- awaruite (Ni$_{3}$Fe): DFT-HSE06 elastic constant C44 145.1 GPa, largest spin moment on one atom 3.569 μB, Poisson's ratio (Hill average) 0.251, longitudinal speed of sound in a polycrystal 6.171 km/s, transverse speed of sound in a polycrystal 3.561 km/s, elastic Debye temperature 525.1 K [expt.: C44 = 123 GPa (rectangular parallelepiped resonance), ordered moment = 2.97 μB (for Fe, neutron diffraction); Ni3Fe (phase not stated): Debye temperature = 400 K (calorimetric, approximate value, specific heat)]
- Ba$_{2}$BiAsO$_{6}$ (#148), on the lattice of Ba2BiSbO6: MACE-MPA-0 (machine-learned potential) elastic constant C44 42.89 GPa, Poisson's ratio (Hill average) 0.274, longitudinal speed of sound in a polycrystal 4.493 km/s, transverse speed of sound in a polycrystal 2.509 km/s, elastic Debye temperature 327.9 K
- Rb3PoF (Pm-3m): DFT-r2SCAN elastic constant C44 11.40 GPa, Poisson's ratio (Hill average) 0.234, longitudinal speed of sound in a polycrystal 2.794 km/s, transverse speed of sound in a polycrystal 1.647 km/s, elastic Debye temperature 166.2 K
- ordered Sn$_{0.1}$Ge$_{0.3}$Si$_{0.6}$ (#160): MACE-MPA-0 (machine-learned potential) elastic constant C44 32.96 GPa, Poisson's ratio (Hill average) 0.280, Vickers hardness (empirical estimate) 5.773 GPa, longitudinal speed of sound in a polycrystal 5.808 km/s, transverse speed of sound in a polycrystal 3.212 km/s, elastic Debye temperature 376.7 K
- CaMg$_{2}$CdSe$_{4}$ (#69): MACE-MPA-0 (machine-learned potential) elastic constant C44 31.01 GPa, highest zone-centre vibration of the computed cell 261.0 cm⁻¹, Poisson's ratio (Hill average) 0.266, longitudinal speed of sound in a polycrystal 4.622 km/s, transverse speed of sound in a polycrystal 2.610 km/s, elastic Debye temperature 302.9 K
- CdHg$_{3}$MgTe$_{5}$ (#160): MACE-MPA-0+D3(BJ) (machine-learned potential) elastic constant C44 10.29 GPa, Poisson's ratio (Hill average) 0.355, longitudinal speed of sound in a polycrystal 2.883 km/s, transverse speed of sound in a polycrystal 1.368 km/s, elastic Debye temperature 140.2 K
- TiSiSe (#129): DFT-r2SCAN (remark: doubtful: it relaxed to a cell whose proportions differ from the given one's by over 8%) elastic constant C44 40.75 GPa, Poisson's ratio (Hill average) 0.165, longitudinal speed of sound in a polycrystal 4.978 km/s, transverse speed of sound in a polycrystal 3.153 km/s, elastic Debye temperature 398.2 K
- Bi$_{4}$As$_{2}$Te$_{3}$ (#164): SevenNet-l3i5+D3(BJ) (machine-learned potential) elastic constant C44 27.05 GPa, Poisson's ratio (Hill average) 0.319
- Ru$_{2}$AgNiAl$_{4}$ (#99): PET-OMat-S (machine-learned potential) elastic constant C44 82.23 GPa, Poisson's ratio (Hill average) 0.299, longitudinal speed of sound in a polycrystal 5.663 km/s, transverse speed of sound in a polycrystal 3.031 km/s, elastic Debye temperature 418.5 K
- Mg$_{6}$Ni$_{2}$Ag (#164), on the lattice of Mg6Ir2Ag: MACE-MPA-0 (machine-learned potential) elastic constant C44 15.83 GPa, Poisson's ratio (Hill average) 0.355, longitudinal speed of sound in a polycrystal 4.768 km/s, transverse speed of sound in a polycrystal 2.262 km/s, elastic Debye temperature 292.6 K
- La2FeRhO6 (R-3): SevenNet-l3i5 (machine-learned potential) elastic constant C44 57.77 GPa, Poisson's ratio (Hill average) 0.331, longitudinal speed of sound in a polycrystal 5.648 km/s, transverse speed of sound in a polycrystal 2.838 km/s, elastic Debye temperature 408.0 K
- Al$_{3}$LuSc$_{2}$O$_{9}$ (#156): MACE-MPA-0 (machine-learned potential) elastic constant C44 17.17 GPa, Poisson's ratio (Hill average) 0.314, longitudinal speed of sound in a polycrystal 4.983 km/s, transverse speed of sound in a polycrystal 2.594 km/s, elastic Debye temperature 375.2 K
- CoAl2 (Fm-3m): DFT-r2SCAN elastic constant C44 51.95 GPa, Poisson's ratio (Hill average) 0.310, longitudinal speed of sound in a polycrystal 6.869 km/s, transverse speed of sound in a polycrystal 3.607 km/s, elastic Debye temperature 490.3 K
- IrTeF (#156): PET-MAD-S 1.6+D3(BJ) (machine-learned potential) elastic constant C44 22.14 GPa, Poisson's ratio (Hill average) 0.319
- TiTaGe (I4/mmm): SevenNet-0 (machine-learned potential) elastic constant C44 48.80 GPa, Poisson's ratio (Hill average) 0.368, longitudinal speed of sound in a polycrystal 4.802 km/s, transverse speed of sound in a polycrystal 2.192 km/s, elastic Debye temperature 285.0 K
- Mg2Cu (Fm-3m), on the lattice of Mg2Ni: DFT-r2SCAN elastic constant C44 8.55 GPa, Poisson's ratio (Hill average) 0.402, longitudinal speed of sound in a polycrystal 5.031 km/s, transverse speed of sound in a polycrystal 2.034 km/s, elastic Debye temperature 258.0 K